First-principles data

Within HSE06 hybrid DFT, cadmium thiogallate (CdGa2S4) is found to have a calculated band gap of 3.26 eV. In experiments on it, the band gap is 3.44 eV.
Ta7B4C4 (space group Immm) was studied in r²SCAN+rVV10, where its calculated band gap equals 0.00 eV.
CCaCsF4LuN2 (space group Pnma) was studied in HSE06 hybrid DFT, where its calculated band gap equals 5.30 eV.
Within r²SCAN+rVV10, Ca4F7 (space group Immm) is found to have a calculated band gap of 1.14 eV.
Within r2SCAN meta-GGA, GeO6Si2 (space group C2) is found to have a calculated band gap of 5.33 eV.
Within HSE06 hybrid DFT, Na3VO4 (space group P-43m) is found to have a calculated band gap of 5.61 eV.
Within HSE06 hybrid DFT, GaIrLiV (space group F-43m) is found to have a calculated band gap of 1.02 eV.
Tl2Te2Se (space group Pnma) was studied in evGW0, where its calculated band gap equals 1.18 eV.
GeH6K2Sn (space group R3m) was studied in G0W0 with spin-orbit coupling, where its calculated band gap equals 3.41 eV.
Within G0W0 with spin-orbit coupling, tetragonal O5PTa is found to have a calculated band gap of 6.32 eV.
Li2P2Zr (space group P-3m1) was studied in HSE06+D3, where its calculated band gap equals 0.00 eV.
vulcanite (CuTe) (space group Pmmn) was studied in DFT-LDA, where its calculated band gap equals 0.00 eV.
Within HSE06 hybrid DFT, BaSn2O5 (space group Cmmm) is found to have a calculated band gap of 2.35 eV.
Within HSE06 with spin-orbit coupling, F6Fr2NaY (space group Fm-3m) is found to have a calculated band gap of 8.00 eV.
Li4BaSb2 (space group P63/mmc) was studied in HSE06 hybrid DFT, where its calculated band gap equals 1.15 eV.
N6Pa4S (space group R-3m) was studied in r2SCAN meta-GGA, where its calculated band gap equals 0.42 eV.